Simulation summary

formula	space group	functional	mean atomic volume [Å³ per atom]	measured
MnFePt<sub>2</sub>	#123	DFT-r2SCAN	14.3	-
Bi<sub>2</sub>WO<sub>6</sub>	#13	DFT-HSE06	14.0	Bi2WO6 (Pca21): volume = 13.55 Å³/atom (diffraction)
FeTe	Cmme	r²SCAN+rVV10	25.1	FeTe (P63/mmc): volume = 17.67 Å³/atom (diffraction)
CsIn<sub>3</sub>Te<sub>5</sub>	#8	r²SCAN+rVV10	39.0	-
BeSiO<sub>2</sub>F<sub>2</sub>	#113	rev-vdW-DF2	10.6	-
MnFe<sub>3</sub>N<sub>4</sub>	#156	DFT-r2SCAN	11.0	-
L12 LuAl<sub>3</sub>	-	DFT-r2SCAN	18.0	-
CsEuF<sub>3</sub>	#62	DFT-r2SCAN	21.6	-
V<sub>2</sub>MoO<sub>6</sub>F<sub>4</sub>	#36	r²SCAN+rVV10	12.8	-
Tl<sub>10</sub>SeI<sub>8</sub>	#1	DFT-PBE	46.4	-
BaSnP	P4/nmm	r²SCAN+rVV10	32.1	-
Ra2ZnSi2O7	P-421m	DFT-r2SCAN	16.0	-
ScZrCuZn	#216	DFT-PBE	18.1	-
VFe<sub>3</sub>	#123	DFT-r2SCAN	12.1	-
BaPd<sub>4</sub>Sn<sub>2</sub>	#140	DFT-PBE	21.5	-
AgF5Mn	#2	r²SCAN+U	13.8	-
Te8Se	C2	r²SCAN+rVV10	33.4	-
Y2Ni2I	P63/mmc	r²SCAN+rVV10	22.8	-
ScZrAu<sub>2</sub>Si<sub>2</sub>	#187	DFT-r2SCAN	17.5	-
NiMnAc<sub>2</sub>O<sub>6</sub>	#225	r²SCAN+U	12.1	-
YNi<sub>2</sub>Si<sub>3</sub>	#139	DFT-r2SCAN	15.0	-
NaY<sub>3</sub>SiS<sub>7</sub>	#173	r²SCANh	20.4	volume = 19.64 Å³/atom (diffraction)
Cs<sub>4</sub>Mn<sub>3</sub>Br<sub>12</sub>	#229	r²SCAN+U	33.4	-
K<sub>2</sub>Be<sub>2</sub>O<sub>3</sub>	#199	DFT-HSE06	15.2	-
Zr2OCl	P-3m1	r²SCAN+rVV10	16.7	-
MnCoGe<sub>2</sub>	#31	DFT-PBE	14.1	-
TmNi2Sn	Fm-3m	DFT-r2SCAN	16.1	-
Al2B3O6N	R3m	DFT-r2SCAN	8.4	-
SrLa<sub>2</sub>Pt<sub>3</sub>Bi<sub>4</sub>	#122	DFT-PBE	27.5	-
Li<sub>2</sub>(OH)Cl	#99	r²SCAN+D4	11.3	-
O1-CoO<sub>2</sub>	-	DFT-r2SCAN	10.2	CoO2 (Cm): volume = 10.12 Å³/atom (diffraction)
KLiMoO<sub>4</sub>	#173	DFT-r2SCAN	17.2	-